First-principles data

According to B3LYP, LuCd4O(BO3)3 [Cm, no. 8] (on the r2SCAN structure) has a calculated band gap of 4.08 eV. At the MS2 level, the cesium erbium zinc telluride CsErZnTe3 [Cmcm, no. 63] (remark: 4f levels left out) shows a calculated band gap of 1.47 eV. Measurements on it find a band gap of 2.12 eV (orthorhombic, approximate). According to PBE0, TlTiO(PO4) [Pna21] has a calculated band gap of 4.84 eV. According to G0W0@HSE06, lacunar spinel GaMo4S8 [F-43m, no. 216] (on the r2SCAN structure) has a calculated band gap of 0.87 eV. At the r²SCAN0 level, the cobalt phosphide CoP2 [P2_1/c, no. 14] shows a calculated band gap of 1.18 eV. As measured, it has a band gap of 0.34 eV (powder, temperature dependence of resistivity). At the revPBE level, α-NbO2 shows a calculated band gap of 0.49 eV. In the lab, it shows a band gap of 0.88 eV. According to HSE, ThOSe [P4/nmm, no. 129] (on the r2SCAN structure) has a calculated band gap of 1.61 eV. Experiment gives it a band gap of 1.65 eV (single crystal, single-crystal optical absorption). At the QSGW with the vertex level, rock-salt CsF (on the r2SCAN structure) shows a calculated band gap of 10.03 eV. When CsF (Fm-3m) is measured, the band gap is 9.9 eV. At the DFT-LDA level, LiAlSi2O6 [C2/c, no. 15] shows a calculated band gap of 5.71 eV. According to PBE0, BaHgSe2 [Pmc21] (on the r2SCAN+rVV10 structure) has a calculated band gap of 2.15 eV. As measured, it has a band gap of 1.56 eV (optical diffuse reflectance spectroscopy). At the r²SCAN level, the gallium tin sulfide Ga4SnS7 [Pc, no. 7] shows a calculated band gap of 2.70 eV. Experimentally, it has a band gap of 3.1 eV. According to r²SCANh, α-ZnMoO4 has a calculated band gap of 4.88 eV. Experiment gives it an optical gap of 3.96 eV (roughly, as the cut-off of a 2 mm thickness, at an unstated temperature, by optical transmission, on a single crystal). According to r²SCAN0, CuHg(SeO3)2 [P2_1/c, no. 14] has a calculated band gap of 5.15 eV. At the evGW0 level, foordite (SnNb2O6) (on the r2SCAN structure) shows a calculated band gap of 3.29 eV. Experiment gives it a band gap of 2.4 eV. At the r²SCAN0 level, kotoite-type Ni3(BO3)2 shows a calculated band gap of 6.77 eV. At the optB86b-vdW level, delafossite CuCrO2 shows a calculated band gap of 1.43 eV. In the lab, CuCrO2 (R-3m) shows a band gap of 3.2 eV. At the HISS level, the sodium lutetium sulfide NaLuS2 [R-3m, no. 166] (on the r2SCAN structure) shows a calculated band gap of 3.73 eV. At the QSGW level, the rubidium tin bromide RbSn2Br5 [I4/mcm, no. 140] (on the r2SCAN+rVV10 structure) shows a calculated band gap of 4.62 eV. When it is measured, the optical gap is 3.08 eV (powder, 295 K, diffuse reflectance). At the HSE level, the lithium barium gallium selenide LiBa4Ga5Se12 [P-42_1c, no. 114] (on the r2SCAN+rVV10 structure) shows a calculated band gap of 2.90 eV. According to HSE, CsSCN [Pnma] has a calculated band gap of 5.43 eV. At the HLE17 level, Ba2B10O17 [P-1] (on the r2SCAN structure) shows a calculated band gap of 7.10 eV. According to r²SCAN0, tetragonal perovskite PbTiO3 (on the r2SCAN structure) has a calculated band gap of 4.06 eV. At the B3LYP level, the cerium oxide Ce2O3 [P-3m1, no. 164] shows a calculated band gap of 3.33 eV. Experiment gives it a band gap of 2.4 eV. At the LC-ωPBE level, Cs2AgSbCl6 double perovskite [Fm-3m, no. 225] (on the r2SCAN+rVV10 structure) shows a calculated band gap of 6.68 eV. According to TASK, γ-Si3N4 [Fd-3m] (on the r2SCAN structure) has a calculated band gap of 4.88 eV. As measured, Si3N4 (Fd-3m) has a band gap of 5.05 eV (γ, spinel, direct). According to an optimally tuned hybrid, CsSmGeSe4 [P212121] (on the r2SCAN+rVV10 structure) (remark: 4f levels left out) has a calculated band gap of 3.24 eV. In the lab, it shows a band gap of 2.2 eV (orthorhombic). At the r²SCAN0 level, orthorhombic BaBr2 (on the r2SCAN+rVV10 structure) shows a calculated band gap of 6.35 eV. According to r²SCAN0, ZrGeTe4 [Cmc2_1, no. 36] has a calculated band gap of 1.68 eV. When it is measured, the band gap is 0.5 eV (photoresponse onset). According to r²SCANh, TlGaTe2 [I4/mcm] has a calculated band gap of 1.27 eV. When it is measured, the band gap is 1.2 eV (indirect). According to PBEsol+DMFT at 600 K, paramagnetic, inverse spinel CoGa2O4 [Imma, no. 74] (on the r2SCAN+U structure) has a calculated band gap of 2.20 eV. Experiment gives CoGa2O4 (spinel, Fd-3m) a band gap of 3.55 eV. At the r²SCANh level, yttrium gallium garnet (Y3Ga5O12) shows a calculated band gap of 5.22 eV. Experimentally, it has an optical gap of 5.5 eV (295 K, absorption onset). According to BEEF-vdW, cubic Cs2SnBr6 has a calculated band gap of 1.40 eV.